DFT results

* tetragonal FeCuAl (space group P4/nmm, No. 129): DFT-PBEsol magnetic moment 0.61 μB per atom
* tetragonal TiRu3C2N2 (space group I4/mmm, No. 139): DFT-PBEsol density of states within about 0.2 eV of the Fermi level 0.948 states/eV per atom
* tetragonal NiPt5Fe2 (space group I4/mmm, No. 139), under biaxial strain of -2.4% in the (001) plane: HISS volume 14.1 Å³ per atom
* rhombohedral Ga3AlP2As2 (space group R3m, No. 160): DFT-HSE06 computed smallest direct gap 1.948 eV
* tetragonal WPtCu (space group P4/nmm, No. 129), under biaxial strain of -2% in the (110) plane: DFT-r2SCAN strain normal to the (110) plane 2.494 %
* tetragonal GdIr2Ga2 (space group I4/mmm, No. 139), uniaxially strained by +2% along [001]: DFT-HSE06 lowest optical phonon at the zone centre (negative if imaginary) 71.87 cm⁻¹
* rhombohedral Ra4As3PH4 (space group R3m, No. 160): DFT-PBEsol (remark: doubtful) static dielectric constant 16.0
* orthorhombic SrCdO2 (space group Pnma, No. 62): SCAN+rVV10 computed band gap 1.12 eV
* 4H-SiC, under 7.5 GPa pressure: DFT-r2SCAN volume 10.0 Å³ per atom; vs experiment: SiC (R3m) at ambient pressure: volume 10.33 Å³/atom (diffraction)
* LuFCl2 (space group C2/c), at 12 GPa: DFT-HSE06 computed smallest direct gap 6.353 eV
* tetragonal Zr4RhIn (space group P4/mmm, No. 123): MACE-MPA-0 (machine-learned potential) elastic constant C44 66.82 GPa, Poisson's ratio (Hill average) 0.346, longitudinal speed of sound in a polycrystal 4.876 km/s, transverse speed of sound in a polycrystal 2.366 km/s, elastic Debye temperature 286.9 K
* ReB2-type OsB2: DFT-HSE06 (remark: doubtful: it includes the strain energy of another functional's geometry) formation energy -0.25 eV per atom